Computed values

Pd5Ag2Te in I4mm, +1.2% [001] uniaxial strain; SevenNet-0 (machine-learned potential); volume per atom: 17.0 Å3/atom
ZrIr2Au in P4/mmm; vdW-DF-cx; bulk elastic modulus: 258 GPa
RbMg4Bi3 in P4/mmm; MN12-L; me*: 0.40 mₑ
Pb3HgSSe3 in Cm; PBEsol; volume per atom: 27.7 Å3/atom
Ir2PtAl3 in P4/mmm; rev-vdW-DF2; second-order elastic constant C33: 254.5 GPa; second-order elastic constant C44: 99.14 GPa; νH: 0.318; speed of sound (longitudinal, polycrystalline): 5.093 km/s; speed of sound (shear waves, polycrystal): 2.634 km/s; ΘD (elastic): 364.4 K
C14H12Cl6Si2 in P-1, at 0.5 GPa; LDA (remark: doubtful); me*: 2.08 mₑ
LaNi2In in R-3m; SevenNet-l3i5 (machine-learned potential); Hill shear modulus: 27.46 GPa; E_Hill: 74.10 GPa; energy relative to the Pmma phase: 57.54 meV per atom; νH: 0.349; speed of sound (longitudinal, polycrystalline): 3.933 km/s; speed of sound (shear waves, polycrystal): 1.892 km/s
MnPt5 in Amm2; r2SCAN; volume per atom: 15.2 Å3/atom
Cu3Al2Sn in Amm2, constrained to the Cu3In2Sn lattice; BEEF-vdW; DOS within ~0.2 eV of EF: 0.376 states/eV per atom
Au6Sn5 in C2/m; HSE06 (remark: doubtful: it includes the strain energy of another functional's geometry); ΔHf: -0.05 eV/atom
Ti4O4TeS3 in I4mm, on the lattice of Zr4O4TeS3; r²SCAN+D3(BJ) (remark: doubtful); me*: 1.82 mₑ
SrMg2Ag2 in I4/mmm; r2SCAN; volume per atom: 24.8 Å3/atom
CuNi3Au3In3 in P3m1; TASK; DOS within ~0.2 eV of EF: 0.416 states/eV per atom
Rh2O3(III)-type In2O3; DD-RSH-CAM; calculated VBM–CBM gap: 3.63 eV; vs measured: In2O3 (bixbyite): band gap = 2.7 eV (approximate, at zone centre, ARPES)
cubic SrSnO3 in Pm-3m, +3% isotropic strain within the (111) plane; LDA (VWN); me*: 0.17 mₑ
Co3Ni in P-6m2, ε_biax = +1% in the (0001) plane, all other strains zero; r²SCAN-L; DOS within ~0.2 eV of EF: 0.906 states/eV per atom; average Fermi velocity: 3.161 10⁵ m/s; spin polarization near the Fermi level: -68.80 %; highest spin moment of any atom: 1.739 Bohr magnetons; E_strain: 2.364 meV per atom; average of the two in-plane principal stresses (tension taken as positive): 5.099 GPa
GaSb3P3As in Pm; PET-OMat-S (machine-learned potential); Hill shear modulus: 18.08 GPa; E_Hill: 46.96 GPa; νH: 0.299; speed of sound (longitudinal, polycrystalline): 3.446 km/s; speed of sound (shear waves, polycrystal): 1.847 km/s; ΘD (elastic): 214.1 K
HfZrCo2Pt2Zn2 in P-4m2; SevenNet-l3i5 (machine-learned potential); Hill shear modulus: 17.14 GPa; E_Hill: 49.59 GPa; second-order elastic constant C11: 195.8 GPa; second-order elastic constant C12: 116.7 GPa; second-order elastic constant C13: 164.7 GPa; second-order elastic constant C33: 180.7 GPa
ZrSnMoO6 in Cm; rMS-RPBEl; DOS within ~0.2 eV of EF: 0.143 states/eV per atom; spin polarization near the Fermi level: 98.13 %; highest spin moment of any atom: 1.731 Bohr magnetons
UPSe in P4/nmm, ε = +2.4% along [001], all other strain components zero; LDA; DOS within ~0.2 eV of EF: 2.147 states/eV per atom; spin polarization near the Fermi level: 77.44 %; highest spin moment of any atom: 1.929 Bohr magnetons; vs measured: unstrained UPSe (P4/nmm): ordered moment = 1.35 μB (for U, 4 K, neutron powder diffraction)
MgZn3SeTe3 in Amm2; r²SCAN+D4 (remark: doubtful: it includes the strain energy of another functional's geometry); ΔHf: -0.69 eV/atom
UCo2Si2 in Fmmm, +3% isotropic strain within the (001) plane; r2SCAN (remark: doubtful); E_strain: 22.70 meV per atom; average of the two in-plane principal stresses (tension taken as positive): 7.919 GPa
Ti8Pt in I4/mmm; SevenNet-0 (machine-learned potential) (remark: doubtful: it relaxed to a cell whose proportions differ from the given one's by over 8%); volume per atom: 16.6 Å3/atom
CsCl-type CoSi, AFM, alternating (001) planes; HSE06; DOS within ~0.4 eV of EF: 0.159 states/eV per atom; highest spin moment of any atom: 0.778 Bohr magnetons
WAs in Cmcm, -1.5% isotropic strain within the (001) plane; PBEsol; DOS within ~0.4 eV of EF: 0.584 states/eV per atom; E_strain: 6.760 meV per atom; average of the two in-plane principal stresses (tension taken as positive): -4.365 GPa
HgSnSe in P3m1; OFR2; ΔHf: -0.23 eV/atom
Zr3InN in Pm-3m; r2SCAN; mass density: 7.287 g/cm³; mean nearest-neighbour (NN) spacing: 2.442 Å; lattice parameter a: 4.510 Å; average nearest-neighbor distance at the 2-coordinate Zr site: 2.255 Å
BiTlF6 in R-3; PBEsol (remark: doubtful: it relaxed to a cell whose proportions differ from the given one's by over 8%); bulk elastic modulus: 8 GPa
TaNiB in Cmcm, at 8 GPa; PBEsol; volume per atom: 10.6 Å3/atom
LaMnIn5 in P4/mmm; r²SCAN+SOC; DOS within ~0.2 eV of EF: 0.489 states/eV per atom; maximum on-site orbital magnetic moment (absolute value): 0.007 Bohr magnetons
Ru4CoPtAl6 in P4/mmm, -0.5% biaxial strain in the (001) plane; SCAN; DOS within ~0.4 eV of EF: 0.542 states/eV per atom
YTaO4 in Cmc21, -3% [001] uniaxial strain; r2SCAN (remark: doubtful); me*: 1.71 mₑ